CaRu (space group P4/mmm) / r2SCAN+rVV10 / heat of formation: 0.55 eV atom⁻¹
(0 0 1)-oriented Y6FeSb2 surface (space group Pmm2) / PET-MAD / ETS for N2 dissociation (relaxed and evaluated with an ML potential): -2.40 eV / machine learning force field (MLFF) energy of nondissociative N2 adsorption at MLFF-relaxed geometries: -3.20 eV / N2 dissociation final-state energy EFS (adjacent fragments, ML potential energies and geometries): -4.39 eV
HfCuSiAs (space group P4/nmm) / r2SCAN / volume per atom: 15.9 Å³/atom
CaSn(BO2)(BO3) (space group P1), spin-restricted / r2SCAN / calculated minimum vertical gap between the valence and conduction bands: 4.28 eV
BaLa3Sb2 (space group P4/nmm) / PBE / calculated VBM–CBM gap: 0.00 eV
ScMgAu2 (space group Fm-3m) / r2SCAN+rVV10 / volume per atom: 18.1 Å³/atom
Hg2GeO4 (space group Fddd) / r2SCAN+rVV10 / magnetic moment per atom: 0.00 Bohr magnetons per atom
La2NiO4 (space group Immm) / r2SCAN+U / D_calc: 6.55 g cm⁻³ / energy relative to competing phases: 88 meV/atom; vs measured: La2NiO4 (Fmmm): density = 7.02 g/cm³ (powder, 298 K, from literature cell parameters, X-ray density)
Hg2CrO5 (space group P-1), V_O^×, oxygen-rich environment / r2SCAN+U / energy of formation: 1.15 eV
W2MoReC4 (space group Pmm2) / r2SCAN / heat of formation: -0.13 eV atom⁻¹
NbIO6 (space group P2_1) / HSE06 / calculated VBM–CBM gap: 2.88 eV
(1 1 0)-oriented bismuth zinc titanate surface (space group I4mm) / r2SCAN+rVV10 / semilocal ionization energy: 5.56 eV / semilocal EA: 3.59 eV
MgZn3Te4 (space group Pnma) / HSE06 / calculated VBM–CBM gap: 2.44 eV; vs measured: MgZn3Te4 (alloy, F-43m): band gap = 2.4 eV (UV-vis-NIR transmittance)
SnS grown at 275 °C (anion share 1) with Na at a doping level of 10^18.2 cm⁻³ / HSE (33% exact exchange) defect energies in mass action (remark: in holes, at the solubility limit) / doping limit in cm⁻³ (log10): 18.88
SrAuSi (space group I-4m2) / r2SCAN / heat of formation: -0.67 eV atom⁻¹
SiO2(0.4 nm)/HfO2(2.1 nm)/TiN structure having 2 Al and 1 Zr in its capping plane, 3 atom(s) missing from its oxygen plane and 4 missing from its contact plane / our DFT code (PBE) / threshold voltage Vth: 0.540 V / log10 of the gate leakage current density: -4.76 A/cm² / channel carrier density ns: 2.89 10¹²/cm² / Φm,eff: 4.73 eV / interface separation work (W_sep): 7.10 J/m²
GdMg2Ni9 (space group R-3m) / r2SCAN / heat of formation: -0.22 eV atom⁻¹
(0 0 1)-oriented LuOs2As2 surface (space group I4/mmm), differently terminated / r2SCAN+rVV10 / specific surface energy: 1.04 J/m²
Rb3BN2 (space group I4/mmm) / r2SCAN+rVV10 / D_calc: 3.71 g cm⁻³ / energy relative to competing phases: 53 meV/atom / cohesive energy: 3.57 eV atom⁻¹
Si, doped with 10^19.43 cm⁻³ Ga, grown at 650 °C / VASP (PBEsol) / common logarithm of the number of holes per cubic centimeter: 19.43 / log₁₀ of the solubility C_sol in cm⁻³: 19.23 / supersaturation expressed as a chemical potential difference: 0.0469 eV
alpha-ZrNCl (space group Pmmn), (001) surface / vdW-DF-cx / specific surface energy: 0.11 J/m²
La2PdAu (space group Amm2) / r2SCAN / magnetic moment per atom: 0.00 Bohr magnetons per atom
Ba2Zn3O4Cl2 (space group I4/mmm) / r2SCAN / magnetic moment per atom: 0.00 Bohr magnetons per atom
Ba2AgAu (space group Amm2) / r2SCAN / magnetic moment per atom: 0.00 Bohr magnetons per atom
3-µm-thick 2H-AlN drift layer doped to 1 × 10¹⁶ cm⁻³ / Band-to-band tunnelling model with HSE06 gap and PBE momentum matrix elements / log10 of the tunneling current density at breakdown: -11.3 A/cm²
LaNiCu (space group P-6m2) / r2SCAN / heat of formation: -0.22 eV atom⁻¹
NbNi6Al (space group Fm-3m) / r2SCAN / volume per atom: 11.5 Å³/atom
Na3Sc2O4F (space group R-3m) / r2SCAN / heat of formation: -3.08 eV atom⁻¹
chromium(III) oxide chloride (space group Pmmn) / r2SCAN+U+rVV10 (remark: the magnetic order is undecided) / magnetic moment per atom: 1.00 Bohr magnetons per atom
PaPt (space group Pm-3m) / PBE / magnetic moment per atom: 0.00 Bohr magnetons per atom
ScCu2PbP2 (space group P-3m1) / r2SCAN / volume per atom: 17.7 Å³/atom
CaCuAs (space group P-6m2), (10-12) surface / r2SCAN / specific surface energy: 1.02 J/m²